First-principles data

[r²SCANh] monoclinic scandium gallium niobium oxide (ScGa3Nb12O36) in Cm: E_f = -2.76 eV per atom
[r²SCAN+U] tetragonal potassium copper oxide (KCuO) in I4/mmm: V/N = 19.5 A^3/atom [observed: volume = 19.82 Å³/atom (diffraction)]